Computed values

InSr3O (Pm-3m), -1% biaxial strain in the (001) plane by HSE03 => theoretical electronic band gap 0.00 eV
W2N (Pnnm), on the lattice of Nb2N by r2SCAN meta-GGA => mean nearest-neighbor separation 2.033 angstrom, W-site bond length averaged over the 3 nearest neighbours 2.181 angstrom
Ga2ScZr6C3 (C2/m) by DFT (PBEsol) => bulk modulus 114 GPa
orthorhombic yttrium monoaluminate by r2SCAN meta-GGA => cell volume per atom 10.2 Å³/atom [measured: YAlO3 (P63/mmc): volume = 12.34 Å³/atom (diffraction)]
Pb3BeS4 (C2/m) by DFT (PBEsol) => lowest ω_opt(Γ) (< 0 if imaginary) -78.02 1/cm, orientationally averaged electronic relative permittivity εr,∞ 10.56, orientationally averaged refractive index in the long-wavelength limit 3.249
Na3HgF6 (R3), at 12 GPa by BLYP (remark: doubtful: the average over energy may be far from the value at the Fermi level itself, and can even change the other way) => electronic density of states near the Fermi level (within about 0.2 eV) 0.965 states/eV per atom
ReZrS4 (Cm) by r²SCAN-L (remark: doubtful: it includes the strain energy of another functional's geometry) => formation enthalpy -1.06 eV per atom
AlYSi2 (P-3m1) by r2SCAN meta-GGA => intrinsic resistivity at 300 K 25.7 uOhm cm
InGaBAlP4 (Pm), -2.4% uniaxial strain along [001] by HSE06 hybrid DFT => theoretical electronic band gap 1.26 eV
MgCsRbBr4 (I4mm) by DFT (PBEsol) => G_Hill 7.76 GPa, Hill Young's modulus EH 20.29 GPa, elastic stiffness constant C11 34.59 GPa, elastic stiffness constant C12 8.02 GPa, elastic stiffness constant C13 9.80 GPa, elastic stiffness constant C33 33.00 GPa
TiVC (Pmn21) by WC => theoretical electronic band gap 0.00 eV
C3S (P-43m) by TM => theoretical electronic band gap 3.20 eV
MnSnAl (P42/mmc) by AM05 => cell volume per atom 17.5 Å³/atom
CuNiSr2 (R3m) by DFT (PBEsol) => Poisson's ratio (Voigt–Reuss–Hill average) 0.310, polycrystalline longitudinal sound velocity 3.126 km/s, speed of sound (shear waves, polycrystal) 1.639 km/s, Debye temperature from elastic constants 178.2 K
AlGa2BN4 (R3m) by DFT (PBEsol) => theoretical direct band gap 2.847 eV
H4NiO2Br2 (C2/m) by HLE16 => maximum local spin moment 1.397 μ_B
ZrTeH2 (R3m) by HSEsol => theoretical electronic band gap 0.57 eV
bismuth oxytelluride (I4/mmm), -0.8% biaxial strain in the (110) plane by HSE06 hybrid DFT (remark: without LO-TO splitting) => ω_max(Γ) 411 1/cm
FeLiF4 (Cmmm), -0.8% uniaxial strain along [100] by HSE06 hybrid DFT => largest normal-mode wavenumber at the simulation cell's Brillouin-zone center 557.0 1/cm, maximum local spin moment 4.220 μ_B, total energy per atom referenced to zero strain 0.377 meV per atom, stress along the uniaxial loading direction (positive for tension) -1.368 GPa
Ga3AlSb4 (Amm2), +1.2% uniaxial strain along [001] by r2SCAN meta-GGA => lowest ω_opt(Γ) (< 0 if imaginary) 45.51 1/cm
MoTaS4 (P1) by HSE06+D3(BJ) => cell volume per atom 17.3 Å³/atom
InCuNb4 (I422) by AM05 => electronic density of states near the Fermi level (within about 0.4 eV) 0.925 states/eV per atom
1T-VS2 (P-3m1), +1.2% uniaxial strain along [11-20] by r2SCAN meta-GGA => electronic density of states near the Fermi level (within about 0.2 eV) 0.344 states/eV per atom, average band velocity magnitude at EF 1.380 10⁵ m/s, spin polarization around the Fermi energy 79.59 %, maximum local spin moment 1.111 μ_B
Mg6Se2TeS3 (P1) by DFT (PBEsol) => mass density 2.886 g/cc, mean nearest-neighbor separation 2.495 angstrom, lattice constant a 7.174 angstrom, lattice parameter b 7.184 angstrom, lattice constant c 7.196 angstrom, Mg-site bond length averaged over the 4 nearest neighbours 2.547 angstrom
Cd4Hg2S3Se3 (P3m1), on the lattice of Hg2Zn4S3Se3 by DFT (PBEsol) => lowest ω_opt(Γ) (< 0 if imaginary) -26.31 1/cm
SnGaZn4 (Pmmm) by DFT (PBEsol) (remark: without LO-TO splitting) => ω_max(Γ) 174 1/cm
Sn2MgP2 (Cmc2_1) by DFT (PBEsol) => formation enthalpy -0.19 eV per atom
InAgAu2Cu (P3m1) by HSE06 hybrid DFT => electronic density of states near the Fermi level (within about 0.2 eV) 0.228 states/eV per atom
SiC (P42/mnm) by PBE0 => theoretical electronic band gap 3.71 eV [measured: SiC (4H, P63mc): band gap = 3.26 eV (indirect)]
Ga4BSb5 (R3m) by r2SCAN meta-GGA => mass density 5.594 g/cc, mean nearest-neighbor separation 2.538 angstrom, lattice constant a 4.219 angstrom, lattice constant c 51.91 angstrom, Ga-site bond length averaged over the 4 nearest neighbours 2.619 angstrom
LiGaSn (Fmmm) by PET-OMat-S (machine-learned potential) => formation enthalpy -0.16 eV per atom
ScNiRhSi2 (I-4m2) by DFT (PBEsol) => formation enthalpy -0.94 eV per atom